First-principles data

[DFT-r2SCAN] Eu2SiS4 (space group P2_1/m), neutral Eu monovacancy (site 1 of 2), 28-atom cell, from the pure elements: E_f = 4.1 eV
[DFT-HSE06] NbPd12Sn3 (space group P4/mmm), neutral Pd monovacancy (site 4 of 5), 32-atom cell: average DOS within approximately ±0.4 eV of the Fermi level = 0.304 states/eV per atom
[DFT-r2SCAN] La5Sn3Cl (space group P6_3/mcm): lattice parameter a = 9.665 Å, length of lattice vector c = 6.954 Å; vs experiment: a = 9.603 Å
[PET-MAD-S 1.6 (machine-learned potential)] ordered ZnSe0.25Te0.75 (space group P-43m), neutral Te self-interstitial, 32-atom cell, from the pure elements: E_f = 2.5 eV
[DFT (LDA)] Cs2Rb2OAt2 (space group I4/mmm), (100)-oriented surface, 5.7 Å film (remark: doubtful: it includes the strain energy of another functional's geometry): surface energy γ = 0.2 J m⁻²
[DFT-r2SCAN] CdZnSnPbAs4 (space group I-4): E_mix (ref. CdZnSn2As4 and CdZnPb2As4, both I-4) = 3.352 meV atom⁻¹
[HISS] Y6Bi5Te (space group C2/m): average DOS within approximately ±0.4 eV of the Fermi level = 0.178 states/eV per atom
[SCAN] AgAlSnSe4 (space group Imma), P at the Se position (next to 1 Ag, 2 Al and 1 Sn), 1 in 16 (remark: doubtful: it includes the strain energy of another functional's geometry): substitution energy E_sub = 1.7 eV
[rVV10] TaWV2Se8 (space group Imm2), Sb at the vanadium position, 1 in 4 (remark: doubtful: the cell isn't fully relaxed): average DOS within approximately ±0.4 eV of the Fermi level = 0.563 states/eV per atom, spin polarization near the Fermi level = 3.94 %, cell spin magnetic moment = 2.717 Bohr magnetons, largest local spin magnetic moment μ_spin = 0.961 Bohr magnetons
[r2SCAN+D3(BJ)+SOC] YRu2Ga2B (space group P4/mmm), neutral B-on-Ga antisite defect, 24-atom cell, from the pure elements: E_f = 1.2 eV
[DFT-r2SCAN] BaVS3 (space group Cmc21) (remark: doubtful: this method may have relaxed the cell to another structure than the given one): ΔEf = -1.7 eV per atom
[DFT-HSE06] Ga4Al4As7Sb (space group Cm): calculated widest DOS gap near the Fermi level EF = 1.401 eV, calculated gap between the highest occupied and lowest unoccupied levels = 1.401 eV
[DFT-HSE06] Sn2HgBi2 (space group P4/mbm), (100)-oriented surface, 4.3 Å film: calculated band gap Eg = 0.0 eV
[HSEsol] TaMoS2Se2 (space group P2/m): calculated band gap Eg = 0.0 eV
[DFT (LDA)] A15 W (remark: doubtful): average DOS within approximately ±0.2 eV of the Fermi level = 0.312 states/eV per atom
[vdW-DF3-opt2] Ba2ZnBi2 (space group Cmc2_1), Te at the Bi position (8-fold site), 1 in 12 (remark: doubtful: it includes the strain energy of another functional's geometry): substitution energy E_sub = -1.2 eV